1. ZnCd₂Cl₆, atomically thin sheet, using the Mg₂ZnCl₆ cell parameters: PBE ionization potential 7.7 eV
2. ordered Sc₀.₅Al₀.₅N (No. 10): r2SCAN me* 0.36 m_0
3. Mn (No. 217): MEAM (force field) V/N 12 Å³ per atom; vs lab value: volume 12.21 Å³/atom (298 K, diffraction)
4. ordered In₀.₅Al₀.₅Sb (No. 115): RPBE+D3 V/N 33 Å³ per atom
5. Ta₂HfC₃ (No. 139), ε_[100] = -0.8%, uniaxial: PBEsol c-axis lattice parameter 13.47 Å, crystallographic density Dx 14.15 g/cm³, mean nearest-neighbour distance 2.228 Å, minimum first-shell coordination distance d_min of Hf 2.241 Å, largest Hf–ligand distance in the first coordination shell 2.273 Å, mean transverse normal strain 0.195 %
6. TiO₂ (No. 154): PBEsol calculated Eg (direct) 3.473 eV; vs lab value: TiO2 (anatase, I41/amd): smallest direct gap 3.5 eV
7. ordered Cd₀.₅Hg₀.₅S₀.₅Te₀.₅ (No. 160): Stillinger-Weber (force field) V/N 29 Å³ per atom
8. wurtzite SiGe (P63mc): PBEsol V/N 21 Å³ per atom
9. Ni₆LuNaO₈ (No. 1): PBE+U E_f -1.4 eV/atom
10. Pb4Cd2Se4TeS (Amm2): MACE-MPA-0 (machine-learned potential) frequency of the lowest Γ-point optical mode (negative values denote imaginary frequencies) -61.39 cm-1
11. ordered W₀.₅Mo₀.₅SSe, atomically thin sheet, in-plane strain: +3.2%, biaxial: PBE energy difference ΔE with respect to the unstrained lattice 27.84 meV atom⁻¹, mean in-plane 2D stress (positive = tensile) 4.285 N/m
12. ordered Sc₀.₅In₀.₅N (No. 12): SevenNet-l3i5+D3(BJ) (machine-learned potential) V/N 12 Å³ per atom
13. ZnMn₉Mg₂O₁₆ (No. 5): PBE+U V/N 11 Å³ per atom
14. cinnabar (HgS): PBE+D3(BJ) V/N 24 Å³ per atom; vs lab value: volume 23.55 Å³/atom (diffraction)
15. ZnTe: PBEsol (remark: without LO-TO splitting) highest Γ-point phonon frequency 182 cm-1; vs lab value: highest zone-centre phonon 177 cm⁻¹ (zinc blende, single crystal, 300 K, off-resonance Raman)
16. rock-salt NbC (No. 225): PBE N(E) within ~0.2 eV of EF 0.370 states/eV per atom, ⟨vF⟩ 8.034 10⁵ m/s, G_Hill 212.7 GPa, Hill-averaged Young's modulus 517.5 GPa, single-crystal elastic constant C11 676.8 GPa, single-crystal elastic constant C12 118.2 GPa; vs lab value: shear modulus 188 GPa (B1, 300 K), Young's modulus 488 GPa (room-temperature experiment of Brown et al. 1966), C11 620 GPa (rock salt, single crystal), C12 200 GPa (rock salt, single crystal)
17. V₄MoSr₅O₁₅ (No. 12): PBE+U cell parameter a 16.72 Å, lattice parameter b 5.610 Å, c-axis lattice parameter 6.853 Å, angle β between the conventional lattice vectors a and c 105.3 °
18. ordered CdS₀.₁₂₅Se₀.₅Te₀.₃₇₅ (No. 156): PET-OMAD-S (machine-learned potential) E_f -0.5 eV/atom
19. Cs4MnCu3F12 (Im-3m): r2SCAN largest local spin magnetic moment μ_spin 4.350 μ_B
20. B₃AlP₄ (No. 8): r2SCAN+D3(BJ) me* 0.35 m_0
21. ScGaO3 (Cm): LDA E_f -2.9 eV/atom
22. corundum-type Ga₂O₃: HSE06@PBE calculated Eg (direct) 4.609 eV; vs lab value: smallest direct gap 5.32 eV (corundum)
23. Mo₂TiSi₆ (No. 21): r2SCAN N(E) within ~0.2 eV of EF 0.352 states/eV per atom
24. WTeSe, atomically thin sheet, using the WTeS cell parameters: PBE EA 3.4 eV
25. Nb3CP2 (R32): PBEsol calculated band gap Eg 0.0 eV
26. InTeI, atomically thin sheet, uniaxially strained by +3% along a shortest lattice vector: RPBE EA 4.2 eV
27. AlSbO₄ (No. 154): PBE (remark: doubtful: it includes the strain energy of another functional's geometry) E_f -1.9 eV/atom
28. ordered W₀.₅Mo₀.₅N (No. 164), +0.75% shear, axes [11̄00] and [0001]: PBE N(E) within ~0.2 eV of EF 0.432 states/eV per atom, ⟨vF⟩ 7.427 10⁵ m/s
29. ordered Cd₀.₂₅Zn₀.₇₅Te (No. 115): LDA calculated band gap Eg 0.9 eV
30. Pr3Fe3Ga4Al4 (Immm): PBE cell parameter a 4.343 Å, lattice parameter b 9.403 Å, c-axis lattice parameter 12.91 Å
31. ordered Ge₀.₇₅Si₀.₂₅ (No. 115), +1.5% shear, axes [100] and [001]: PBE (remark: without LO-TO splitting) highest Γ-point phonon frequency 379 cm-1
32. NiPr₄Mg (No. 216): PBE E_f -0.2 eV/atom